How well do first-principles methods describe cubic Y2O3 (Ia-3)?

Poisson's ratio
- calculated, r2SCAN meta-GGA: 0.307
- calculated, B3LYP: 0.296
- calculated, r2SCAN+D4: 0.308
- calculated, r2SCANh: 0.306
- calculated, revTPSS: 0.307
- calculated, HSE06 hybrid DFT: 0.301
- calculated, DFT-LDA: 0.316
- calculated, vdW-DF3-opt2: 0.306
- calculated, BLYP: 0.295
- calculated, r2SCAN+rVV10: 0.311
- calculated, PBE0: 0.302
- calculated, optB86b-vdW: 0.306
- calculated, DFT (PBEsol): 0.31
- calculated, RPBE: 0.296
- measured: 0.31 (ceramic)
- measured: 0.29 (Raytran commercial grade)
- measured: 0.292 (cubic, polycrystal, 298 K, resonance)

Longitudinal speed of sound
- calculated, vdW-DF-cx: 6.83 km/s
- calculated, revPBE: 6.6 km/s
- calculated, MACE-MPA-0 (machine-learned potential): 6.709 km/s
- calculated, SCAN: 6.89 km/s
- calculated, r2SCAN+D3(BJ): 6.888 km/s
- calculated, DFT (PBEsol): 6.77 km/s
- calculated, r2SCAN meta-GGA: 6.87 km/s
- calculated, DFT-LDA: 6.89 km/s
- calculated, RPBE: 6.58 km/s
- calculated, r2SCAN, from the elastic constants: 6.87 km/s
- calculated, revPBE+D3: 6.65 km/s
- calculated, rev-vdW-DF2: 6.77 km/s
- calculated, DFT (PBE): 6.686 km/s
- calculated, LAK: 6.9 km/s
- measured: 6.88 km/s (at room temperature, by a pulse-echo method, on a polycrystal)
- measured: 6.876 km/s (polycrystal, 99.99% dense, ultrasonic pulse-echo)
- measured: 6.66 km/s (cubic, polycrystal, 298 K, resonance)
- measured: 6.931 km/s (polycrystal, 99.7% dense, ultrasonic)